Computed values

At the WC level, Nb₁₁Ta [#65] shows a N(E) within ~0.4 eV of EF of 1.429 states/eV per atom.

According to vdW-DF-cx, HfPtO₄ [#12] has a harmonic average of the effective mass of holes over crystal directions of 1.677 m_0.

According to DFT-PBEsol, VMn₂GaO₆ [#146] has a cell volume per atom of 10.0 Å3/atom.

According to DFT-r2SCAN, RaN₂ [#15] ((010) in-plane biaxial strain of +0.75%) has a N(E) within ~0.2 eV of EF of 0.589 states/eV per atom, a strain energy per atom of 0.445 meV per atom and a ⟨σ∥⟩ (tension positive) of 0.616 GPa.

According to TPSS, ZrSiC₂ [#156] (remark: doubtful: it includes the strain energy of another functional's geometry) has a ΔEf of -0.11 eV atom⁻¹.

At the EAM (force field) level, Mg₂PtAl [#194] shows a stiffness matrix element C44 of 21.93 GPa, a Poisson's ratio (Hill) of 0.381, a vL (polycrystal) of 3.540 km s⁻¹, an aggregate shear-wave velocity VS of 1.552 km s⁻¹ and an elastic Debye temperature θD of 191.9 K.

According to PET-OMat-S+D3(BJ) (machine-learned potential), BiZnPTe [#166] ((0001) in-plane biaxial strain of -1%) has a strain energy per atom of 1.648 meV per atom and a ⟨σ∥⟩ (tension positive) of -1.062 GPa.

According to DFT-HSE06, CoPdNi4 [C2/m] (+3% uniaxial strain along [100], other dimensions held) (remark: doubtful: the cells may be in different spin or electronic states, so their differences needn't come from the stated change) has a net magnetization of 0.98 μB/atom.

According to SevenNet-0+D3(BJ) (machine-learned potential), C₄H₂₀Cl₆Ir₂O₆ [#2] (biaxially strained by +1.6% in the (001) plane, cell otherwise fixed) has a strain energy per atom of 0.774 meV per atom and a ⟨σ∥⟩ (tension positive) of 0.648 GPa.

According to DFT-PBEsol, a 2D sheet of Sn₂PtS₆ has an E_vac − E_VBM of 6.29 eV.

At the HSE06+D3 level, C6H16O14 [P-1] (at 2 GPa) shows a maximum first-shell bond length around hydrogen of 1.007 Å and a relative volume variation of -5.159 %.

At the DFT-r2SCAN level, Re₂Co₂Pd₂GaAl [#115] shows a mass per unit volume of 12.20 g/cm^3, an average nearest-neighbor distance ⟨dNN⟩ of 2.655 Å, an a-axis length of 3.855 Å, a cell parameter along the c axis of 7.327 Å and a ⟨dNN⟩ (Re site, 8-fold coordination) of 2.659 Å.

According to DFT-r2SCAN, CuV₂O₆ (copper metavanadate) [#2] has a cell volume per atom of 12.3 Å3/atom.

According to DFT-HSE06, Cu₃SbS₄ [#38] (ordered Ima2 structure) (remark: doubtful: it includes the strain energy of another functional's geometry) has a ΔEf of -0.18 eV atom⁻¹. Experimentally, Cu3SbS4 (I-42m) has a formation enthalpy of -248 kJ/mol, or -0.321 eV/atom (powder, 298 K, EMF).

At the DFT-HSE06 level, MgZn₃Se₂Te₂ [#35] shows a strong-absorption onset (α = 10 μm⁻¹) of 3.432 eV, a reflectance at 589 nm of 21.50 %, a refractive index at a wavelength of 589 nm of 2.729, a refractive index at a wavelength of 193 nm of 2.167 and an absorption index k at 193 nm of 2.168.

According to PET-OMat-S (machine-learned potential), Hg₃SeTe₂ [#119] (at 4 GPa) has a cell volume per atom of 31.9 Å3/atom.

At the r2SCAN+D4 level, BSe (boron monoselenide) [#166] (at 3 GPa) shows an effective mass of electrons of 0.32 m_0.

According to DFT-PBEsol, Sc₂InAl₂N₅ [#2] has an effective mass of electrons of 0.64 m_0.

According to B3PW91, K₂TeBrCl₅ [#107] (uniaxial [100] strain of +2.4%, laterally clamped) has a computed lowest direct band-gap energy E_dir of 3.755 eV.

According to DFT-PBEsol, Co₅Ge₃ [#65] has an a-axis length of 6.465 Å, a cell parameter along the b axis of 7.506 Å, a cell parameter along the c axis of 3.690 Å, a mass per unit volume of 9.508 g/cm^3 and an average nearest-neighbor distance ⟨dNN⟩ of 2.387 Å.

At the DFT-PBEsol level, low-temperature monoclinic BaBiO3 [P21/c] (+3% biaxial strain in the (001) plane) shows a computed electronic band gap of 0.00 eV.

At the MACE-MPA-0 (machine-learned potential) level, Co2PtAl4 [R-3m] shows a lowest optical phonon frequency at Γ (imaginary shown as negative) of 129.3 cm⁻¹.

At the PET-OMat-S (machine-learned potential) level, Hf4C2AsS [P-6m2] shows a lowest optical phonon frequency at Γ (imaginary shown as negative) of 75.01 cm⁻¹.

At the DFT-PBEsol level, V₂Si [#139] shows a cell volume per atom of 12.7 Å3/atom.